We ran MACE-MPA-0 (machine-learned potential) on NbC [P6_3/mmc, no. 194] and found that its volume per atom is 13.2 Å^3/atom. Experimentally, NbC (Fm-3m) has a volume of 11.16 Å³/atom (diffraction). We ran DFT (PBE) on Al2SbAs [P3m1, no. 156] and found that its volume per atom is 26.7 Å^3/atom. We ran PBE+U on Sr3FeCoO6 [R-3c] and found that its magnetization M is 0.46 Bohr magnetons per atom. When K2AgBi [Cmcm, no. 63] (+1.5% uniaxial deformation along [100], cell otherwise fixed) is calculated with DFT (PBE), the direction-averaged hole mass m_h (harmonic mean) is 1.274 m_0, the energy difference ΔE with respect to the unstrained lattice is 0.750 meV atom⁻¹ and the uniaxial stress σ (positive in tension) is 0.450 GPa. We ran DFT (PBEsol) on CaZrCd4Sb4 [P2/m] (-1.5% biaxial strain in the (001) plane, other dimensions held) (remark: doubtful) and found that its D(E) averaged from about 0.2 eV below to about 0.2 eV above E_F is 0.356 states/eV per atom. When Be3MgO4 [I-42m, no. 121] (biaxial ε_∥ = -1%, (100) plane) is calculated with DFT (PBE), the theoretical energy band gap is 5.73 eV. We ran DFT (PBE) on MnN [I-4m2, no. 119] (biaxial ε_∥ = -0.75%, (001) plane) and found that its magnetization M is 0.00 Bohr magnetons per atom. When YLuN2 [P4/mmm, no. 123] is calculated with DFT (LDA), the formation energy per atom is -2.11 eV per atom. We ran DFT (PBE) on CuGaBTe4 [I-4, no. 82] (uniaxially strained by -2% along [001]) and found that its mean transverse normal strain is 0.504 %. When Ca2CoTaO6 [P2_1/m, no. 11] is calculated with PBE+U, the magnetization M is 0.00 Bohr magnetons per atom. We ran DFT (r2SCAN) on TaNbMo2P4 [P3m1, no. 156] (+5.4% [1-100]/[0001] shear strain) and found that its D(E) averaged from about 0.2 eV below to about 0.2 eV above E_F is 0.438 states/eV per atom. When ZnO (+2% uniaxial deformation along [1-100], cell otherwise fixed) is calculated with PW91, the average electron effective mass is 0.15 m_0. Measurements on unstrained ZnO (P63mc) find an electron mass of 0.3 m_e. When Ga2Al2N3P [P3m1] is calculated with PET-OMat-S (machine-learned potential), the volume per atom is 13.1 Å^3/atom. When cubic perovskite SrTaO3 [Pm-3m] is calculated with DFT (PBE), the B_0 is 184 GPa. We ran AM05 on Ga3PSb2 [I4/mmm, no. 139] and found that its theoretical energy band gap is 0.00 eV. When Ba2SrTi3O9 [Cmmm, no. 65] (uniaxially strained by +1.2% along [100]) is calculated with MACE-MPA-0 (machine-learned potential), the volume per atom is 12.9 Å^3/atom. When Ga6AlP2As5 [Cm, no. 8] (uniaxially strained by -0.5% along [100]) is calculated with HSE06@PBE (remark: doubtful: the k-mesh, or the interpolation on it, may be too coarse), the theoretical energy band gap is 1.47 eV. We ran DFT (PBEsol) on Ca2In3As3 [P4mm] and found that its formation energy per atom is -0.46 eV per atom. When monoclinic AlNbO4 [C2/m] (+1% uniaxial strain along [001]) is calculated with CHGNet 0.3.0 (machine-learned potential), the volume per atom is 12.3 Å^3/atom. We ran MACE-MPA-0 (machine-learned potential) on TaNb3Se8 [P2/m, no. 10] (+1.5% uniaxial deformation along [100], cell otherwise fixed) and found that its energy difference ΔE with respect to the unstrained lattice is 0.685 meV atom⁻¹ and its uniaxial stress σ (positive in tension) is 0.572 GPa. We ran GW (G₀W₀@PBE) on TlGeI3 [R3m] and found that its theoretical energy band gap is 1.45 eV. When LuAl3N4 [P3m1, no. 156] is calculated with DFT (r2SCAN) (remark: doubtful), the average electron effective mass is 0.94 m_0. We ran LAK on Li3In [Fm-3m, no. 225] and found that its D(E) averaged from about 0.2 eV below to about 0.2 eV above E_F is 0.365 states/eV per atom and its average electron speed at the Fermi level is 9.320 10⁵ m/s. We ran DFT (PBEsol) on Cs3LuI3Br3 [R3m, no. 160] (external pressure of 1 GPa) and found that its a is 8.891 angstrom, its c-axis lattice parameter is 19.80 angstrom, its mass density is 4.390 g/cm^3 and its average nearest-neighbor distance is 3.036 angstrom.